First-principles data

[GGA-PBEsol] monoclinic hafnium silicate in C2, #5 (remark: doubtful): hole eff. mass (directional harmonic avg.) = 2.087 m0
[rev-vdW-DF2] Mo4SSeTe6 in P3m1, -0.8% biaxial strain in the (0001) plane: volume per atom = 23.3 Å3/atom
[GGA-PBEsol] rhombohedral Al3YO6 in R-3, #148: me* = 0.56 m0
[PBE+U] tetragonal VMnAuF6 in P4_2nm, #102: maximum spin magnetic moment on a single atom = 4.680 μ_B
[GGA-PBE] antimony telluride, ultrathin sheet, -1.5% biaxial strain in its plane: strain-induced change in total energy = 3.591 meV per atom, mean in-plane 2D stress (positive = tensile) = -1.219 N/m
[WC] cubic ordered Ge0.5Si0.5O2 in F-43m, #216: computed Eg^dir = 4.030 eV
[GGA-PBEsol] orthorhombic NiCo4Si10 in Immm, #71, at 8 GPa: average DOS within approximately ±0.4 eV of the Fermi level = 0.276 states/eV per atom
[GGA-PBE] Sn2SbVO6 in Amm2: ΔHf = -1.56 eV per atom
[PBE+D3(BJ)] GaAlP2 in P3m1, at 0.5 GPa: volume per atom = 20.2 Å3/atom
[DFT-LDA] cubic tin disulfide in Fd-3m, #227, +2.25% biaxial strain in the (001) plane: computed Eg^dir = 0.909 eV [measured: unstrained SnS2 (P-3m1): smallest direct gap = 2.88 eV (optical measurement)]
[r2SCAN meta-GGA] orthorhombic PbMgO2 in Amm2, #38: computed Eg^dir = 1.499 eV
[GGA-PBEsol] tetragonal RuWO4 in P-42_1m, #113: volume per atom = 10.7 Å3/atom
[GGA-PBE] monoclinic Mo2VLu in P2/m, #10: average DOS within approximately ±0.2 eV of the Fermi level = 1.035 states/eV per atom, average Fermi velocity = 3.376 10⁵ m/s
[PET-OMAD-S (machine-learned potential)] KSrBr3 in P4/mbm: bulk modulus K = 19 GPa
[PET-OMat-S (machine-learned potential)] Li2FeCoO4 in R-3m: volume per atom = 8.4 Å3/atom
[GGA-PBE] triclinic ordered Hf0.5Ti0.5SiN2O in P1, #1: volume per atom = 13.8 Å3/atom